DFT results

DFT (PBEsol) predicts that a sheet of ZnO has an a of 2.814 Å, an avg. NN distance r_NN of 1.990 Å, an out-of-plane distance between the outermost atoms of 0.000 Å, a d_min(O–first shell) of 1.990 Å and a distance from O to its farthest first-shell neighbor of 1.990 Å.
rev-vdW-DF2 gives Ge3Br2I4 (P-3m1) (+1% biaxial strain in the (0001) plane) an a of 4.212 Å, a lattice parameter c of 20.01 Å, a ρ_calc of 4.782 g/cm^3, an avg. NN distance r_NN of 2.966 Å, a d_min(Ge–first shell) of 2.873 Å and a distance from Ge to its farthest first-shell neighbor of 3.014 Å.
DFT (PBE) predicts that MoNi2Pt2Ti (C2/m, #12) (biaxial ε_∥ = +1%, (001) plane) has an a of 8.877 Å, a b-axis lattice constant of 2.788 Å, a lattice parameter c of 7.501 Å, a ρ_calc of 12.70 g/cm^3, an avg. NN distance r_NN of 2.638 Å and a d_min(Ti–first shell) of 2.704 Å.
DFT (PBE) predicts that Y2CoGa8 (P4/mmm) has an a of 4.246 Å and a lattice parameter c of 11.15 Å. Experimentally, Y2CoGa8 (P4/mmm) has a = 4.249, c = 11.053 Å (tetragonal Ho2CoGa8 type, powder XRD).
DFT (PBE) predicts that GeSiTaTi (Pmmm, #47) (uniaxially strained by -1% along [100]) has an a of 3.579 Å, a b-axis lattice constant of 4.669 Å, a lattice parameter c of 7.621 Å, a ρ_calc of 8.593 g/cm^3, an avg. NN distance r_NN of 2.599 Å and a d_min(Ge–first shell) of 2.582 Å.
DFT (r2SCAN) predicts that Cu4In3Sn (Pmm2, #25) (uniaxially strained by +2.4% along [001]) has an a of 3.482 Å, a b-axis lattice constant of 4.070 Å, a lattice parameter c of 10.04 Å, a ρ_calc of 8.369 g/cm^3, an avg. NN distance r_NN of 2.652 Å and a d_min(Sn–first shell) of 2.771 Å.
DFT (r2SCAN) predicts that HfO8Sn3 (C222, #21) (biaxial ε_∥ = -0.75%, (001) plane) has an a of 5.594 Å, a b-axis lattice constant of 10.31 Å, a lattice parameter c of 5.686 Å, a ρ_calc of 6.710 g/cm^3, an avg. NN distance r_NN of 2.051 Å and a d_min(Hf–first shell) of 2.050 Å.
DFT (r2SCAN) predicts that CGa4 (P-43m, #215) (at 2 gigapascals) has an a of 4.258 Å, a ρ_calc of 6.256 g/cm^3, an avg. NN distance r_NN of 2.033 Å, a d_min(Ga–first shell) of 2.033 Å, a distance from Ga to its farthest first-shell neighbor of 2.033 Å and a relative change in volume ΔV/V_0 of -2.627 %.
DFT-LDA gives Ge4N4OS (Cm, #8) (biaxial ε_∥ = -3%, (001) plane) an a of 5.533 Å, a b-axis lattice constant of 9.550 Å, a lattice parameter c of 5.108 Å, a ρ_calc of 4.856 g/cm^3, an avg. NN distance r_NN of 1.830 Å and a d_min(N–first shell) of 1.811 Å.
DFT (PBEsol) predicts that Ge3O8Si (C2/m, #12) (uniaxially strained by -1.6% along [100]) has an a of 8.570 Å, a b-axis lattice constant of 5.680 Å, a lattice parameter c of 4.404 Å, a ρ_calc of 5.793 g/cm^3, an avg. NN distance r_NN of 1.823 Å and a d_min(Si–first shell) of 1.784 Å.
PBE+U predicts that CrInMn2O5 (P6_3/mmc, #194) has an a of 3.430 Å and a lattice parameter c of 23.16 Å.
DFT (PBEsol) predicts that δ-MoN (P6_3mc, #186) (biaxial ε_∥ = -3%, (0001) plane) has an a of 5.511 Å, a lattice parameter c of 5.732 Å, a ρ_calc of 9.689 g/cm^3, an avg. NN distance r_NN of 2.122 Å, a d_min(N–first shell) of 2.111 Å and a distance from N to its farthest first-shell neighbor of 2.173 Å. In the lab, unstrained MoN (hexagonal) shows a density of 9.18 g/cm³ (theoretical density). In the lab, unstrained MoN (hexagonal, P63mc) shows a = 5.725, c = 5.608 Å (superstructure cell with doubled axes).
DFT (PBE) predicts that CdSb (Pbca, #61) has an a of 6.597 Å, a b-axis lattice constant of 8.415 Å, a lattice parameter c of 8.720 Å, a ρ_calc of 6.426 g/cm^3, an avg. NN distance r_NN of 2.854 Å and a d_min(Sb–first shell) of 2.854 Å. Measurements on it find a = 6.47 Å (300 K, on the paper's own axes) and a density of 6.66 g/cm³.
DFT (PBE) predicts that AsO7SbSi (P6_3, #173) (at 10 gigapascals) has an a of 4.801 Å, a lattice parameter c of 12.65 Å, a ρ_calc of 4.428 g/cm^3, an avg. NN distance r_NN of 1.743 Å, a d_min(Si–first shell) of 1.758 Å and a distance from Si to its farthest first-shell neighbor of 1.793 Å.
DFT (PBE) predicts that tetragonal perovskite O3SrZr (uniaxially strained by +0.8% along [001]) has an a of 5.802 Å, a lattice parameter c of 8.470 Å, a ρ_calc of 5.284 g/cm^3, an avg. NN distance r_NN of 2.215 Å, a d_min(Sr–first shell) of 2.640 Å and a distance from Sr to its farthest first-shell neighbor of 2.901 Å. Measurements on unstrained O3SrZr (tetragonal perovskite, I4/mcm) find a density of 5.3 g/cm³ (1173 K, theoretical density). Measurements on unstrained O3SrZr (tetragonal, I4/mcm) find a = 5.85, c = 8.295 Å (high-temperature form, above 900 C).
r²SCAN+D3(BJ) predicts that Hf3S2Se3Te (P3m1, #156) has an a of 3.732 Å, a lattice parameter c of 18.62 Å, a ρ_calc of 7.129 g/cm^3, an avg. NN distance r_NN of 2.629 Å, a d_min(S–first shell) of 2.546 Å and a distance from S to its farthest first-shell neighbor of 2.549 Å.
DFT (PBEsol) predicts that Pb5S2Se3 (Immm) (at 0.5 GPa) has an a of 4.239 Å, a b-axis lattice constant of 6.003 Å, a lattice parameter c of 21.20 Å, a ρ_calc of 8.230 g/cm^3, an avg. NN distance r_NN of 2.977 Å and a mean distance between the lead site and the 6 closest atoms of 3.000 Å.
DFT-LDA gives GeN2OSi (Cm, #8) (biaxial ε_∥ = -1.5%, (001) plane) an a of 5.515 Å, a b-axis lattice constant of 8.905 Å, a lattice parameter c of 4.976 Å, a ρ_calc of 3.934 g/cm^3, an avg. NN distance r_NN of 1.694 Å and a d_min(Si–first shell) of 1.618 Å.
DFT (PBEsol) predicts that cubic perovskite BaO3Ru (at 2 gigapascals) has an a of 3.957 Å, a ρ_calc of 7.676 g/cm^3, an avg. NN distance r_NN of 2.142 Å, a d_min(Ru–first shell) of 1.979 Å, a distance from Ru to its farthest first-shell neighbor of 1.979 Å and a relative change in volume ΔV/V_0 of -1.058 %. Measurements on BaO3Ru (Pm-3m) at ambient pressure find a = 4.006 Å (powder X-ray diffraction).
DFT-LDA gives Al2AsN (Pmn2_1, #31) (uniaxially strained by -1% along [100]) an a of 3.410 Å, a b-axis lattice constant of 7.378 Å, a lattice parameter c of 4.743 Å, a ρ_calc of 3.976 g/cm^3, an avg. NN distance r_NN of 2.022 Å and a d_min(Al–first shell) of 1.901 Å.
DFT (PBE) predicts that Si7Sn (Pm, #6) has an a of 6.531 Å, a b-axis lattice constant of 3.947 Å, a lattice parameter c of 6.853 Å, a ρ_calc of 2.963 g/cm^3, an avg. NN distance r_NN of 2.391 Å and an interaxial angle β in the conventional cell of 90.01 °.
DFT (r2SCAN) predicts that BaCaO6Ti2 (P4/mmm, #123) (uniaxially strained by +1.6% along [110]) has an a of 3.956 Å, a lattice parameter c of 7.817 Å, a ρ_calc of 5.012 g/cm^3, an avg. NN distance r_NN of 2.108 Å, a d_min(Ba–first shell) of 2.770 Å and a distance from Ba to its farthest first-shell neighbor of 2.857 Å.
rev-vdW-DF2 gives MoWTe4 (C2/m) (+1.2% uniaxial strain along [010]) an a of 28.75 Å, a b-axis lattice constant of 3.578 Å, a lattice parameter c of 6.110 Å, a ρ_calc of 8.546 g/cm^3, an avg. NN distance r_NN of 2.731 Å and a d_min(W–first shell) of 2.731 Å.
DFT (PBE) predicts that Ca4O5Zn (I4/mmm, #139) (uniaxially strained by -3% along [001]) has an a of 3.413 Å, a lattice parameter c of 22.78 Å, a ρ_calc of 3.826 g/cm^3, an avg. NN distance r_NN of 2.220 Å, a d_min(O–first shell) of 2.118 Å and a distance from O to its farthest first-shell neighbor of 2.413 Å.
DFT (PBEsol) predicts that AgAuZn2 (Fm-3m, #225) has an a of 6.240 Å, a ρ_calc of 11.91 g/cm^3, an avg. NN distance r_NN of 2.702 Å, a d_min(Au–first shell) of 2.702 Å and a distance from Au to its farthest first-shell neighbor of 2.702 Å. In experiments on AgAuZn2 (Fm-3m), a = 6.296 Å (L2_1 Cu2MnAl type, slow cooled to room temperature).
DFT (PBE) predicts that Ir3Mn4RhSi4 (Pm, #6) (uniaxially strained by -2.4% along [010]) has an a of 6.087 Å, a b-axis lattice constant of 3.756 Å, a lattice parameter c of 7.301 Å, a ρ_calc of 10.06 g/cm^3, an avg. NN distance r_NN of 2.447 Å and a d_min(Ir–first shell) of 2.348 Å.
DFT (PBE) predicts that Cu2InMn (Fm-3m, #225) has an a of 6.208 Å, a ρ_calc of 8.243 g/cm^3 and an avg. NN distance r_NN of 2.688 Å. When Cu2InMn (Fm-3m) is measured, a = 6.186 Å (L2_1 (Heusler)) and the density is 8.24 g/cm³ (Heusler).
DFT (r2SCAN) gives PdSe (P63/mmc) (-1% uniaxial strain along [0001]) an a of 3.848 Å, a lattice parameter c of 5.733 Å, a ρ_calc of 8.374 g/cm^3, an avg. NN distance r_NN of 2.644 Å, a d_min(Pd–first shell) of 2.644 Å and a distance from Pd to its farthest first-shell neighbor of 2.867 Å. In experiments on unstrained PdSe (P42/m), the density is 7.8 g/cm³.
DFT (PBEsol) predicts that CdO2Zn (P3m1, #156) (uniaxially strained by +1% along [0001]) has an a of 3.359 Å, a lattice parameter c of 5.687 Å, a ρ_calc of 6.269 g/cm^3, an avg. NN distance r_NN of 2.018 Å, a d_min(Zn–first shell) of 1.940 Å and a distance from Zn to its farthest first-shell neighbor of 2.029 Å.
DFT (PBE) predicts that C2NbTi (P4/mmm, #123) has an a of 3.124 Å, a lattice parameter c of 4.409 Å, a ρ_calc of 6.359 g/cm^3, an avg. NN distance r_NN of 2.205 Å, a d_min(Nb–first shell) of 2.205 Å and a distance from Nb to its farthest first-shell neighbor of 2.209 Å.
PBE+D3(BJ) gives CdCu2O6Sn3 (P4mm, #99) (biaxial ε_∥ = -2.25%, (001) plane) an a of 3.798 Å, a lattice parameter c of 12.09 Å, a ρ_calc of 6.588 g/cm^3, an avg. NN distance r_NN of 2.082 Å, a d_min(Sn–first shell) of 2.203 Å and a distance from Sn to its farthest first-shell neighbor of 2.278 Å.
DFT (PBEsol) predicts that 4H hexagonal Ag has an a of 2.872 Å, a lattice parameter c of 9.335 Å, a ρ_calc of 10.75 g/cm^3 and an avg. NN distance r_NN of 2.863 Å. In the lab, it shows a = 2.886, c = 10 Å (diffraction). In the lab, Ag (phase not stated) shows a density of 10600 kg/m³ (100 K).